DFT results

ordered PbZr0.5Ti0.5O3 (space group P4mm, no. 99) / DFT (PBE) / lattice constant a: 3.983 Å / lattice parameter c: 9.088 Å
GaInO3(0001) surface (space group R-3, no. 148), film 18.8 angstroms in thickness / r2SCAN meta-GGA / surface energy: 1.3 J/m²
TiSiC2 (space group P3m1, no. 156), P replacing C (site 8 of 8), 1 of 24 replaced / DFT (PBEsol) (remark: doubtful) / net spin magnetization integrated over the cell: 0.000 Bohr magnetons / largest local magnetic moment (spin contribution): 0.000 Bohr magnetons
TaWMo2(110) surface (space group Fm-3m, no. 225), film 6.8 angstroms in thickness / PW91 / WF: 4.9 eV
Y2GeI2 (space group C2/m, no. 12) / PET-OMAD-S+D3(BJ) (machine-learned potential) / volume: 29 Å3/atom
tetragonal TlInSe2 (space group I4/mcm, no. 140), Zn replacing Tl, 12.5% Zn-doped / DFT (PBEsol) / lattice constant a: 8.008 Å / lattice parameter c: 6.830 Å / average of the 10 shortest interatomic distances from the doping site: 3.360 Å / relative change in volume per atom: 0.708 %
Ti3Cu2Al(010) surface (space group Pmmn, no. 59), film 16.7 angstroms in thickness / DFT-LDA / mean distance to the closest neighbouring atom: 2.550 Å / separation of the film's two opposite outermost atomic planes: 15.39 Å / shortest interatomic contact: 2.429 Å
NaLiLa2Ti4O12 (space group I4/mmm) / MACE-MPA-0 (machine-learned potential) / highest zone-center phonon frequency of the computed cell: 827.1 1/cm
ScBi2SbTe6, Pb replacing Bi (site 2 of 2) in a sheet, 1 of 4 replaced / DFT (PBE) (remark: doubtful: it includes the strain energy of another functional's geometry) / substitutional energy: 0.2 eV
ordered Cd0.5Zn0.5Se (space group P63mc, no. 186), P replacing Se (next to 1 Cd and 3 Zn), ε_biaxial = -1.5%, strain plane (0001) in the ordered-cell basis, doping level 1/16 / DFT (PBEsol) / substitutional energy: 1.7 eV
MgZnTe2 (space group Pmn21) / HSE06 hybrid DFT / calculated minimum direct band gap: 2.466 eV
HfNb3Ti2C6(100) surface (space group C2/m, no. 12), film 19.9 angstroms in thickness / AM05 (remark: doubtful: it includes the strain energy of another functional's geometry) / surface energy: 1.8 J/m²
Mg6GaSb (space group Pmm2, no. 25), neutral missing Sb atom, 32-atom supercell / r2SCAN meta-GGA / density of states within about 0.4 eV of the Fermi energy: 0.396 states/eV per atom
AlPO4 (space group P21), (001) surface, 13.5 Å film / PET-MAD-S 1.6 (machine-learned potential) / surface energy: 1.0 J/m²
RuRh2CoAl4(110) surface (space group P4mm, no. 99), film 8.3 angstroms in thickness / r2SCAN meta-GGA / WF: 4.8 eV
CeRhAs (space group Pnma, no. 62), neutral As-on-Rh antisite, 24-atom host supercell, chemical potentials taken from the elemental phases / MACE-MPA-0 (machine-learned potential) / formation energy E_f: 1.1 eV
AuCu4Al5(010) surface (space group Cm, no. 8), film 4.1 angstroms in thickness / r2SCAN meta-GGA / surface energy: 1.3 J/m²
Ba2SrTiMoO8 (space group R3m, no. 160) / mBJ / calculated bandgap: 3.4 eV
Ag (space group Fm-3m) / DFT-LDA / lattice constant a: 4.003 Å; vs experiment: a = 4.09 Å (fcc, 300 K, derived from recommended density)
AuSn2 (space group Pbca, no. 61) / DFT-LDA / density of states within about 0.4 eV of the Fermi energy: 0.398 states/eV per atom
spinel Y2CdSe4 / DFT (PBE) / volume: 29 Å3/atom
MnFePtNi (space group P4mm), (110) surface, 9.5 Å film / r2SCAN meta-GGA / density of states within about 0.2 eV of the Fermi energy: 0.592 states/eV per atom / spin polarization ratio near the Fermi energy: -48.34 % / largest local magnetic moment (spin contribution): 4.133 Bohr magnetons
Si3CGe2 (space group P3m1), (11-20) surface, 5.4 Å film / DFT (PBEsol) / density of states within about 0.2 eV of the Fermi energy: 0.401 states/eV per atom
Al5GaN6 (space group P31m), (10-10) surface, 9.4 Å film / DFT (PBEsol) / ionization potential: 5.9 eV
RuMnO4 (space group Cmmm) / DFT (PBE) (remark: doubtful) / density of states within about 0.2 eV of the Fermi energy: 0.481 states/eV per atom / spin polarization ratio near the Fermi energy: 31.93 % / largest local magnetic moment (spin contribution): 2.350 Bohr magnetons
HfTa2Mo2WC6 (space group Pm, no. 6) / DFT (PBEsol) / theoretical density: 12.70 g cm⁻³ / mean distance to the closest neighbouring atom: 2.164 Å / lattice constant a: 5.409 Å / lattice parameter b: 3.120 Å / lattice parameter c: 7.655 Å / angle between the a and c axes of the conventional cell: 90.37 deg
rhombohedral Sb2Se3 (space group R-3m, no. 166) / SevenNet-l3i5+D3(BJ) (machine-learned potential) / volume: 26 Å3/atom; vs experiment: Sb2Se3 (Pnma): volume 26.92 Å³/atom (diffraction)
CaCN2 (space group R-3m), neutral Ca vacancy, 32-atom cell / r2SCANh / calculated largest spacing between adjacent energy levels near the Fermi level: 4.308 eV / calculated occupied-unoccupied gap: 0.000 eV
Al2Cu (space group P-3m1, no. 164), neutral missing Cu atom, 27-atom supercell / LAK / density of states within about 0.4 eV of the Fermi energy: 0.261 states/eV per atom
beta-cristobalite SiO2 (space group I-42d) / DFT (PBEsol) / lattice constant a: 5.004 Å / lattice parameter c: 7.351 Å / theoretical density: 2.168 g cm⁻³ / mean distance to the closest neighbouring atom: 1.621 Å / average distance from Si to its 4 nearest neighbors: 1.621 Å; vs experiment: a = 5.07, c = 7.17 Å (β-cristobalite); SiO2 (hexagonal quartz-like): density 2.65 g/cm³
wurtzite AlN(11-20) surface (space group P63mc, no. 186), film 9.4 angstroms in thickness / DFT (PBE) / mean distance to the closest neighbouring atom: 1.852 Å / separation of the film's two opposite outermost atomic planes: 7.802 Å / shortest interatomic contact: 1.796 Å
TiPtSi2, (010) film, about 11 Å thick (on the ordered crystal's own axes), with Al for the outermost Si / DFT (PBE) / WF: 4.1 eV